DFT results

| Crystal | Space group | System | Functional | Remark | Highest Γ-point phonon frequency [cm^-1] | observed |
|---|---|---|---|---|---|---|
| ordered Si0.5Sn0.5 | R-3m | -1% biaxial strain in the (11-20) plane | GFN1-xTB (tight binding) | without LO-TO splitting | 494 | - |
| B2 RuAl | Pm-3m | -1.2% uniaxial strain along [110] | PET-MAD-S 1.6 (machine-learned potential) | without LO-TO splitting | 334 | - |
| L12 PdCu3 | - | - | DFT-LDA | without LO-TO splitting | 265 | - |
| CsNaPb2Cl6 | P4/mmm | - | PET-OMat-S+D3(BJ) (machine-learned potential) | without LO-TO splitting | 236 | - |
| spinel tin nitride | Fd-3m | - | MACE-MPA-0 (machine-learned potential) | without LO-TO splitting | 646 | - |
| ReSSe | P6_3mc | - | PBE+D3(BJ) | without LO-TO splitting | 359 | - |
| LiSbF2Br2 | Pmn2_1 | - | PET-MAD-S 1.6+D3(BJ) (machine-learned potential) | without LO-TO splitting | 394 | - |
| cadmium fluoride | - | two-dimensional structure, +3.2% uniaxial strain along a shortest lattice vector | PET-OMat-S (machine-learned potential) | without LO-TO splitting | 296 | - |
| Sn2N2S | Immm | - | revPBE | without LO-TO splitting | 661 | - |
| LiGaMo2O8 | P-1 | -2.4% biaxial strain in the (010) plane | DFT (r2SCAN) | without LO-TO splitting | 1000 | - |
| MoAl2 | I4/mmm | - | DFT (PBEsol) | without LO-TO splitting | 317 | - |
| L10 PdZn | P4/mmm | -0.8% uniaxial strain along [001] | rVV10 | without LO-TO splitting | 193 | - |
| β-tin silicon | - | +2.4% uniaxial strain along [110] | DFT (PBEsol) | without LO-TO splitting | 326 | unstrained Si (diamond cubic, Fd-3m): highest zone-centre phonon 520 cm⁻¹ (single crystal, micro-Raman) |
| tungsten disulfide | P6_3/mmc | on the lattice of WSe2 | rev-vdW-DF2 | without LO-TO splitting | 404 | unstrained WS2 (P63/mmc): highest zone-centre phonon 438.3 cm⁻¹ (powder, 300 K, infrared reflectance) |
| forsterite (magnesium orthosilicate) | Pnma | at 6 GPa | DFT (PBEsol) | without LO-TO splitting | 996 | Mg2SiO4 (Pnma) at ambient pressure: highest zone-centre phonon 987 cm⁻¹ (single crystal, infrared reflectivity) |
| ordered Ge0.125Si0.875 | P-43m | -3.6% biaxial strain in the (001) plane | DFT-LDA | without LO-TO splitting | 510 | - |
| ordered Ga0.75Al0.25As | P3m1 | +2.4% uniaxial strain along [0001] | DFT (PBEsol) | without LO-TO splitting | 352 | - |
| Al3As2Sb | P3m1 | +1% biaxial strain in the (0001) plane, other dimensions held | DFT (r2SCAN) | without LO-TO splitting | 373 | - |
| CoTi | Pm-3m | - | DFT (PBEsol) | without LO-TO splitting | 236 | - |
| rhombohedral antimony | R-3m | -1.2% biaxial strain in the (0001) plane | DFT (PBEsol) | without LO-TO splitting | 134 | unstrained Sb (rhombohedral beta-phase (grey arsenic type), R-3m): highest zone-centre phonon 149.2 cm⁻¹ (Raman spectroscopy) |
| PbSn2SSe2 | P-3m1 | - | RPBE | without LO-TO splitting | 189 | - |
| YAu2Cd | Fm-3m | on the lattice of YAu2In | DFT (PBEsol) | without LO-TO splitting | 155 | - |
| cubic perovskite CaMoO3 | Pm-3m | at 3 GPa | DFT (PBE) | without LO-TO splitting | 677 | - |
| Sn2HfS6 | P-3m1 | - | PBE+D3(BJ) | without LO-TO splitting | 358 | - |